O5 Ti2 V1 (Cmcm, orthorhombic) by r2SCAN+U → bulk modulus 189 GPa
alpha-SrSiO3 (C2/c) by DFT (r2SCAN) → bulk modulus 80 GPa [measured: SrSiO3 (Pm-3m): bulk modulus 211 GPa (diamond-anvil cell P-V data)]
yttrium gallium garnet (Y3Ga5O12) by DFT (r2SCAN) → bulk modulus 176 GPa [measured: bulk modulus 175 GPa (garnet, single crystal, from measured elastic constants, Brillouin scattering)]
α-Al2O3 (R-3c) by r2SCAN+rVV10 → bulk modulus 259 GPa [measured: bulk modulus 251 GPa (trigonal, polycrystal, 293 K)]
Li9 Mn10 O20 (P1, triclinic) by r2SCAN+U → bulk modulus 110 GPa
Al1 Na1 P1 (P-3m1, trigonal) by DFT (r2SCAN) → bulk modulus 25 GPa
Mg3PtAg2 (P-3m1) by DFT (r2SCAN) → bulk modulus 88 GPa
antifluorite potassium oxide by DFT (r2SCAN) → bulk modulus 32 GPa
Ba2 Cr2 Cs1 F11 (I4/mmm, tetragonal) by r2SCAN+U → bulk modulus 43 GPa
Ag1 Ba2 Ga7 (P-4m2, tetragonal), no spin by DFT (r2SCAN) → bulk modulus 54 GPa
Ag1 Co2 La2 (Cmmm, orthorhombic) by DFT (r2SCAN) → bulk modulus 57 GPa
Ir3 Ti4 (P-1, triclinic) by DFT (r2SCAN) → bulk modulus 221 GPa